Computed values

Q: What does PBE0 give for Al2B2N3As (space group Pmm2)?
A: The computed minimum direct band gap is 2.626 eV.

Q: What does HSE06@PBE give for AlGaO3 (space group R-3)?
A: The computed minimum direct band gap is 6.011 eV.
Measurements on AlGaO3 (alloy, R-3c) find a band gap of 6.45 eV (film, XPS energy-loss onset).

Q: What does DFT-PBE give for MgCa2SrGe2 (space group Pmn21) (remark: doubtful: the gap is so narrow that the bands may be crossed or inverted)?
A: The computed minimum direct band gap is 0.107 eV.

Q: What does vdW-DF-cx give for InBN2 (space group Cm) (+3% uniaxial strain along [010])?
A: The computed minimum direct band gap is 0.401 eV.

Task: estimate the HSE06@PBE result for Ag2S (space group Cmcm) (-2.4% biaxial strain in the (001) plane, other dimensions held).
Answer: computed minimum direct band gap 2.139 eV
Measurements on unstrained Ag2S (P21/c) find a band gap of 1.06 eV.

Q: What does DFT-HSE06 give for Ge2SbAlSe5 (space group P3m1)?
A: The computed minimum direct band gap is 0.911 eV.

Task: estimate the HSE06@PBE result for SnGeSe2 (space group Pmc21).
Answer: computed minimum direct band gap 1.201 eV

Q: What does HSE06@PBE give for ZrHfSr2O6 (space group Fm-3m) (at 3 GPa)?
A: The computed minimum direct band gap is 5.406 eV.

Task: estimate the DFT-PBEsol result for SiGe (space group C2/c) (at 0.5 GPa).
Answer: computed minimum direct band gap 0.568 eV

Q: What does HSE06@PBE give for SnGeSi2O8 (space group Cmmm) (at 10 GPa)?
A: The computed minimum direct band gap is 4.998 eV.

Q: What does PBE0@PBE give for In2BP2As (space group Imm2)?
A: The computed minimum direct band gap is 1.956 eV.

Q: What does GFN1-xTB (tight binding) give for HfGeSi4N8 (space group I-4) (+1.5% uniaxial strain along [001])?
A: The computed minimum direct band gap is 2.175 eV.